First-principles data

Experimentally, Sr3V2O8 (R-3m) has a band gap of 3.45 eV (powder, 295 K, UV-visible diffuse reflectance). Calculations on Sr3V2O8 (R-3c) with HSE yield a calculated minimum direct energy gap of 5.37 eV.

With HSE, we obtain for Li2CoN (P6/mmm, hexagonal) a calculated minimum direct energy gap of 0.67 eV.

With r²SCANh, we obtain for Cs2Cd2O3 (P21/m, monoclinic) a calculated minimum direct energy gap of 2.15 eV, a mass per unit volume of 5.84 g cm⁻³ and a formation energy with respect to competing phases of 10 meV/atom.

Calculations on Cs8Mo3O12(AsO4) (P1) with r²SCAN+U yield a calculated minimum direct energy gap of 0.94 eV.

Calculations on GeSbTe (P3m1, trigonal) with HSE yield a calculated minimum direct energy gap of 0.64 eV.

With HSE, we obtain for KNa3Sn4O4F12 (Pmc21) a calculated minimum direct energy gap of 4.85 eV, a calculated Eg^SOC of 4.85 eV, a mass per unit volume of 4.06 g cm⁻³ and a formation energy with respect to competing phases of 90 meV/atom.

With HSE, we obtain for Al3SbI6 (P21) a calculated minimum direct energy gap of 3.36 eV.

With HSE, we obtain for Gd3LuMgSi3O13 (P63, hexagonal) a calculated minimum direct energy gap of 6.11 eV, a mass per unit volume of 6.37 g cm⁻³ and a formation energy with respect to competing phases of 32 meV/atom.

With HSE, we obtain for LaBe3N3 (Pm-3n, cubic) a calculated minimum direct energy gap of 3.03 eV and a calculated Eg^SOC of 2.68 eV.

With HSE, we obtain for pyrochlore Lu2Ge2O7 (Fd-3m, cubic) a calculated minimum direct energy gap of 5.59 eV and a calculated Eg^SOC of 5.38 eV.

Measurements on GeS2 (phase not stated) find a band gap of 3.4 eV and a density of 2.94 g/cm³ (287 K). With HSE, we obtain for GeS2 (I41/a, tetragonal) a calculated minimum direct energy gap of 4.01 eV, a calculated Eg^SOC of 3.92 eV, a mass per unit volume of 1.64 g cm⁻³ and a formation energy with respect to competing phases of 14 meV/atom.

With r²SCAN+U, we obtain for Ba7Bi7O18 (P-1) a calculated minimum direct energy gap of 1.21 eV.